DFT results

[MACE-MPA-0 (machine-learned potential)] AuInAg2 in P4mm (remark: without LO-TO splitting): top optical phonon = 133 cm-1
[r2SCAN+D3(BJ)] fluorosulfuryl azide in No. 9 (remark: without LO-TO splitting): top optical phonon = 2276 cm-1
[DFT (r2SCAN)] CaLa2O6Ti in No. 146 (remark: doubtful; without LO-TO splitting): top optical phonon = 695 cm-1
[DFT (LDA)] BS in P-3m1, on the lattice of BSe (remark: without LO-TO splitting): top optical phonon = 1036 cm-1; vs measured: unstrained BS (rhombohedral, gamma-GaS type, R-3m): highest zone-centre phonon = 1047 cm⁻¹ (powder, 300 K, Raman spectroscopy)
[DFT (r2SCAN)] MgCd2Zn2O5 in R3m (remark: without LO-TO splitting): top optical phonon = 629 cm-1
[DFT (r2SCAN)] Cs3La3S3SeTe2 in No. 8 (remark: without LO-TO splitting): top optical phonon = 210 cm-1
[PET-OMAD-S (machine-learned potential)] Cd2SnTe4Tl2 in No. 12, in the unit cell of Tl2SnZn2Te4 (remark: without LO-TO splitting): top optical phonon = 161 cm-1
[PET-OMAD-S (machine-learned potential)] Bi6Ga5In in No. 156, biaxially strained by -3% in the (0001) plane (remark: without LO-TO splitting): top optical phonon = 181 cm-1
[Stillinger-Weber (force field)] Cd8S6TeSe in Pm, on the lattice of Hg8S6TeSe (remark: without LO-TO splitting): top optical phonon = 373 cm-1
[hybrid DFT (HSE06)] Sb3Se2 in No. 166, biaxially strained by -3.6% in the (0001) plane (remark: without LO-TO splitting): top optical phonon = 204 cm-1
[PET-OMAD-S (machine-learned potential)] ordered GaAs0.25P0.25Sb0.5 in No. 82 (remark: without LO-TO splitting): top optical phonon = 338 cm-1
[hybrid DFT (HSE06)] BaPtZr in No. 129 (remark: without LO-TO splitting): top optical phonon = 199 cm-1
[PET-OMAD-S (machine-learned potential)] Be2CaP2 in No. 164 (remark: without LO-TO splitting): top optical phonon = 521 cm-1
[DFT-PBEsol] B1 zinc oxide, sheared by +3.6% between the [110] and [001] axes (remark: without LO-TO splitting): top optical phonon = 243 cm-1; vs measured: unstrained ZnO (P63mc): highest zone-centre phonon = 551.7 cm⁻¹ (single crystal, 10 K, inelastic neutron scattering)
[rVV10] AlSbSe3 in No. 12 (remark: without LO-TO splitting): top optical phonon = 350 cm-1
[DFT (r2SCAN)] titanium dioxide in No. 14 (remark: without LO-TO splitting): top optical phonon = 1017 cm-1; vs measured: TiO2 (rutile, P42/mnm): highest zone-centre phonon = 826 cm⁻¹ (Raman)
[r2SCAN+D4] matlockite-type BaClF (remark: without LO-TO splitting): top optical phonon = 287 cm-1
[DFT (r2SCAN)] TiNb in Pm-3m (remark: without LO-TO splitting): top optical phonon = 215 cm-1
[hybrid DFT (HSE06)] NiRu3 in No. 12 (remark: without LO-TO splitting): top optical phonon = 242 cm-1
[DFT (LDA)] Cd2HgS2Te in No. 44 (remark: without LO-TO splitting): top optical phonon = 286 cm-1
[hybrid DFT (HSE06)] CdGaSc2 in No. 225 (remark: without LO-TO splitting): top optical phonon = 214 cm-1
[PET-OMat-S (machine-learned potential)] BaLi3 in No. 47 (remark: without LO-TO splitting): top optical phonon = 288 cm-1
[DFT (r2SCAN)] AgGaSc in No. 187, uniaxially strained by -0.75% along [1-100] (remark: without LO-TO splitting): top optical phonon = 216 cm-1
[DFT (r2SCAN)] Ag2BaSn2 in No. 139, biaxially strained by -0.75% in the (100) plane (remark: without LO-TO splitting): top optical phonon = 156 cm-1